DFT results

GGA-PBEsol gives neutral antisite Sb on the Sc sublattice (Sb$_{Sc}$) in half-Heusler ScNiSb (space group F$\bar{4}$3m) (48-atom cell, chemical potentials of the pure elements) a formation energy E$_f$ of 3.22 eV. SevenNet-l3i5 (machine-learned potential) gives a neutral Li vacancy (10-fold site) in Li2CdSnGe2 (space group R3m) (24-atom cell, from the pure elements) a formation energy E$_f$ of 0.95 eV. HSE06@PBE predicts that the (100) surface of In2AlSb3 (space group I-4m2) (6.9 Å film) has an electron affinity (EA) of 4.29 eV. r²SCAN predicts that niobium pentoxide (space group Pbam) (remark: doubtful) has an avg. NN distance r$_{NN}$ of 1.848 Å, a unit-cell parameter a of 5.505 Å and a cell length b of 12.30 Å. GGA-PBE gives a neutral Sc-site vacancy (V$_{Sc}$) in ordered Sc$_{0.5}$Al$_{0.5}$N (space group R$\bar{3}$m) (supercell size: 28 atoms) an average outward breathing displacement of the defect's nearest neighbours of 0.088 Å and a maximum atomic displacement in the host lattice of 0.093 Å. GGA-PBEsol predicts that Hf substituting for Zr in ZrV2 (space group I41/amd) (under +2.4% of biaxial strain in the (001) plane, 1 in 8) has an electronic density of states near the Fermi level (within about 0.4 eV) of 1.797 states/eV per atom. r²SCAN predicts that In$_3$PAsSb (100) (space group Imm2) (4.4-Å-thick slab) has an ionization potential of 4.96 eV. HSE06@PBE predicts that wurtzite gallium antimonide (11$\bar{2}$0) (space group P6$_3$mc) (10.8-Å-thick slab) has a computed direct band gap of 1.572 eV. When GaSb (P63mc) is measured, the band gap is 0.84 eV (nanostructure, monochromated valence EELS onset). GGA-PBE gives ordered Sn$_{0.5}$Si$_{0.5}$C (11$\bar{2}$0) (space group P3m1) (5.0-Å-thick slab) an electron affinity (EA) of 4.71 eV. HSE06@PBE gives monoclinic zirconia (010) (5.2-Å-thick slab) an electron affinity (EA) of 1.37 eV. Experiment gives ZrO2 (phase not stated) an electron affinity of 2.4 eV. GGA-PBEsol predicts that the (112̄0) surface of hexagonal gallium vanadium carbide (GaVC₂) (space group P6₃mc, no. 186) (4.9 Å film) has an electron affinity (EA) of 4.18 eV. rSCAN gives a sheet of boron nitride (space group Fmm2) (1-layer) a computed direct band gap of 5.329 eV. In the lab, BN (hexagonal layered, P63/mmc) shows a smallest direct gap of 6.36 eV (film, 300 K, photocurrent excitation spectroscopy). GGA-PBEsol gives CoCuAl (110) (space group I4mm) (8.0-Å-thick slab) an electronic density of states near the Fermi level (within about 0.2 eV) of 0.800 states/eV per atom. EAM (force field) predicts that CoNiAl2 (space group Pmc21) (remark: doubtful: it relaxed to a cell whose proportions differ from the given one's by over 8%) has a volume of 11.6 Å3/atom. GGA-PBE gives the (100) surface of Al3B2P5 (space group Imm2) (5.4 Å film) an electron affinity (EA) of 5.20 eV. GGA-PBEsol predicts that CuAl$_5$ (space group P$\bar{3}$m1) has an electronic density of states near the Fermi level (within about 0.4 eV) of 0.374 states/eV per atom.